Crystal; Symmetry; System; Functional; Remark; Result; experimental value
Sn2O3 (tin sesquioxide); C2/m; +2% biaxial strain in the (001) plane; rVV10; without LO-TO splitting; top optical phonon 607 cm⁻¹; -
MgCo6P4; P-6m2; -; DFT-r2SCAN; -; volume 11.1 Å³ per atom; volume 11.62 Å³/atom (diffraction)
NbW2Mo9; Immm; +1.5% biaxial strain in the (010) plane; PET-OMat-S (machine-learned potential); -; volume 16.3 Å³ per atom; -
NaLuTe2; R-3m; -; DFT-PBEsol; -; volume 29.7 Å³ per atom; -
YAu3P; I4mm; -; DFT-PBEsol; -; bulk modulus 129 GPa; -
Sn2PbSi5; P-42m; -; TM; -; energy of formation 0.25 eV per atom; -
SrCu3Ag2; P6/mmm; -; DFT-PBEsol; -; "elastic constant C44 36.12 GPa; Drude plasma energy (mean over directions) 5.742 eV; Drude plasma energy (in the basal plane) 4.727 eV; Drude plasma energy (along c) 7.363 eV; resistivity times mean free path, ρλ (mean over directions) 11.81 10⁻¹⁶ Ω m²; resistivity times mean free path, ρλ (in the basal plane) 15.66 10⁻¹⁶ Ω m²"; -
Hg3Cd5S5Se3; P3m1; on the lattice of Hg3Zn5S5Se3; DFT-PBEsol; -; lowest optical phonon at the zone centre (negative if imaginary) -26.31 cm⁻¹; -
BiGa2Al3As6; P3m1; -; HISS; -; mean electron mass 0.70 electron masses; -
NbMoSi; Ima2; -; DFT-PBEsol; -; resistivity at 300 K 39.0 μΩ cm; -
PN2F5; P1; at 1.5 GPa; r2SCAN+D3(BJ); -; calculated band gap 8.12 eV; -
Ti3TaSe6Te2; P2/m; -; DFT-r2SCAN; -; density of states within about 0.4 eV of the Fermi level 0.431 states/eV per atom; -
Hf2TiIr9; P-3m1; -; DFT-r2SCAN; -; bulk modulus 309 GPa; -
AgCd2InSe4; Cm; -; DFT-r2SCAN; -; calculated band gap 0.19 eV; -
Mg3Au4Zn; P4/mmm; -; DFT-HSE06; -; density of states within about 0.2 eV of the Fermi level 0.234 states/eV per atom; -
Ta2ZrSi6; C222; -; DFT-PBEsol; -; elastic Debye temperature 569.6 K; -
MgPbCdZnTe4; P2/m; on the lattice of MgPbCdSnTe4; DFT-r2SCAN; without LO-TO splitting; top optical phonon 262 cm⁻¹; -
Pt2Si2SO5; Cm; -; rVV10; -; highest zone-centre vibration of the computed cell 832.7 cm⁻¹; -
Pt2CoAl3; P4/mmm; +0.75% uniaxial strain along [110]; DFT-PBEsol; -; lowest optical phonon at the zone centre (negative if imaginary) 51.37 cm⁻¹; -
Nb5Ru; P4/mmm; -0.8% uniaxial strain along [100]; PET-OMat-S (machine-learned potential); without LO-TO splitting; top optical phonon 239 cm⁻¹; -
Nb4Au3; P6/mmm; on the lattice of Nb4Cu3; MACE-MPA-0 (machine-learned potential); -; lowest optical phonon at the zone centre (negative if imaginary) -25.16 cm⁻¹; -
Rb2SiH6; Fm-3m; -; DFT-PBEsol; -; bulk modulus 19 GPa; -
ScLaPt2Al2; P-3m1; at 4 GPa; vdW-DF3-opt1; -; volume 19.1 Å³ per atom; -
MgAu2S4; I41/a; -; DFT-HSE06; -; volume 19.3 Å³ per atom; -
Nb2IrCo3; R-3m; -; MN12-L; -; density of states within about 0.2 eV of the Fermi level 1.337 states/eV per atom; -
MgZn2O3; P3m1; at 20 GPa; DFT-r2SCAN; -; "lattice constant a 3.114 Å; lattice constant c 7.578 Å; density 5.300 g/cm³; mean distance to the nearest neighbour 1.899 Å; shortest distance from O to its first shell of neighbours 1.888 Å; longest distance from O to its first shell of neighbours 1.910 Å"; -
Ca4SnPbTe6; C2/m; -; PET-OMAD-S (machine-learned potential); -; energy of formation -1.19 eV per atom; -
ZnCdSn3O8; Cm; +1.5% uniaxial strain along [010], other dimensions held; DFT-PBEsol; -; "energy relative to the unstrained cell 2.448 meV/atom; uniaxial stress, positive in tension 3.969 GPa"; -
Sn3Ge2Si; I-4m2; -; DFT-PBEsol; -; "shear modulus (Hill average) 32.60 GPa; Young's modulus (Hill average) 81.70 GPa; elastic constant C11 102.7 GPa; elastic constant C12 23.80 GPa; elastic constant C13 39.25 GPa; elastic constant C33 86.50 GPa"; -
Ag2ZnPbSe4; I-4; -; SevenNet-0 (machine-learned potential); -; "elastic constant C44 10.52 GPa; Poisson's ratio (Hill average) 0.425; longitudinal speed of sound in a polycrystal 3.040 km/s; transverse speed of sound in a polycrystal 1.099 km/s; elastic Debye temperature 122.1 K"; -
TiAgAl5; P4/mmm; -; PET-OMAD-S (machine-learned potential); doubtful: it relaxed to a cell whose proportions differ from the given one's by over 8%; "shear modulus (Hill average) 33.26 GPa; Young's modulus (Hill average) 89.44 GPa; elastic constant C11 164.2 GPa; elastic constant C12 33.37 GPa; elastic constant C13 90.28 GPa; elastic constant C33 107.4 GPa"; -
MoP2 (molybdenum diphosphide); C2/m; -; DFT (LDA); -; density of states within about 0.2 eV of the Fermi level 0.217 states/eV per atom; -